HSE gives SrSi2-type BaSi2 ((111) biaxial strain, ε = -1%) a theoretical Eg of 0.36 eV. In the lab, unstrained BaSi2 (Pnma) shows a band gap of 1.24 eV (diffuse reflectance).
r²SCAN predicts that Tl2AlH5 in P4/mmm has a theoretical Eg of 1.17 eV.
DD-r2SCANH gives Ba3PtO4 in I4/mmm (-0.5% biaxial strain in the (001) plane) a theoretical Eg of 3.56 eV.
r2SCAN-L predicts that Zn2SSe in No. 160 ((0001) biaxial strain, ε = +2%) has a theoretical Eg of 1.71 eV.